Computed values

Ga₂AlP₃ [P3m1, no. 156] (+2.4% uniaxial strain along [1-100], other dimensions held) was studied in GW (G₀W₀@PBE), where its calculated VBM–CBM gap equals 2.0 eV.

Within DFT-HSE06, TiSiO4 [Cmmm] (+0.8% biaxial strain in the (001) plane) is found to have a calculated VBM–CBM gap of 2.6 eV.

A sheet of Fe2AsCl (+0.8% uniaxial strain along a shortest lattice vector) was studied in DFT-PBEsol, where its calculated VBM–CBM gap equals 0.0 eV.

Within DFT-PBEsol, K₂RbBiCl₆ [Fm-3m, no. 225] (at 3 GPa) is found to have a calculated VBM–CBM gap of 3.5 eV.

Ca3HgO4 [P4/mmm] was studied in HSE06@PBE, where its calculated VBM–CBM gap equals 1.2 eV.

Within HSE06@PBE, Zn₂Sn₃O₈ [C2/m, no. 12] is found to have a calculated VBM–CBM gap of 3.2 eV.

Cd₃SSe₂ [I-4m2, no. 119] was studied in DFT-PBE, where its calculated VBM–CBM gap equals 0.7 eV.

WMoP₂I₂ [Pmc2₁, no. 26] (-3% biaxial strain in the (010) plane) was studied in r2SCAN+D3(BJ), where its calculated VBM–CBM gap equals 0.0 eV.

Sn₆SSe₂Te₃ [C2/m, no. 12] was studied in DFT-HSE06 (remark: doubtful: the step to a band edge, which was taken from another method's bands, may not hold here), where its calculated VBM–CBM gap equals 0.0 eV.

Within DFT-PBEsol, a 2D slab of ZrTaSe₄ is found to have a calculated VBM–CBM gap of 0.0 eV.

ZrTi6N7 [C2/m] (+1.5% biaxial strain in the (001) plane, other dimensions held) was studied in DFT-PBEsol, where its calculated VBM–CBM gap equals 0.0 eV.

Within DFT-HSE06, GeSiO₄ [Pmn2₁, no. 31] is found to have a calculated VBM–CBM gap of 4.5 eV.

Zr₆CN₅ [C2/m, no. 12] (+1% biaxial strain in the (010) plane) was studied in DFT (LDA), where its calculated VBM–CBM gap equals 0.0 eV.

Within DFT-PBEsol, TaTi₂Al₆ [C222, no. 21] (at 10 GPa) is found to have a calculated VBM–CBM gap of 0.0 eV.

MgZn2O3 [Immm] (on the lattice of CdZn2O3) was studied in DFT-PBEsol, where its calculated VBM–CBM gap equals 1.0 eV. In experiments on MgZn2O3 (alloy, P63mc), the band gap is 3.99 eV (film, optical transmission).

Cs₂Au₂I₃Cl₃ [Fmm2, no. 42] (-1.2% uniaxial strain along [001]) was studied in DFT-PBE, where its calculated VBM–CBM gap equals 0.7 eV.

Within DFT-r2SCAN, InAuSb2 [R3m] (on the lattice of InGaSb2) is found to have a calculated VBM–CBM gap of 0.0 eV.

Within optB88-vdW, ZrN [Fm-3m] (on the lattice of TiN) is found to have a calculated VBM–CBM gap of 0.0 eV. Measurements on unstrained ZrN (NaCl type, Fm-3m) find a band gap of 0 eV (a metal, no gap).

WN [P6₃mc, no. 186] (+1.5% shear strain between [0001] and [1-100]) was studied in DFT-PBE, where its calculated VBM–CBM gap equals 0.0 eV.

TiNbO₄ [Cmmm, no. 65] (+3.38% shear strain between [010] and [001]) was studied in DFT-r2SCAN, where its calculated VBM–CBM gap equals 0.0 eV.

Within HSE06@PBE, Zn2GeTe3 [P3m1] is found to have a calculated VBM–CBM gap of 1.3 eV.

Within GFN1-xTB (tight binding), a 2D slab of CuCl is found to have a calculated VBM–CBM gap of 3.0 eV.

Within DFT (LDA), MgZnSSe [R3m, no. 160] is found to have a calculated VBM–CBM gap of 0.5 eV.

Within DFT-PBEsol, TiSi₂O₆ [C222, no. 21] is found to have a calculated VBM–CBM gap of 4.1 eV.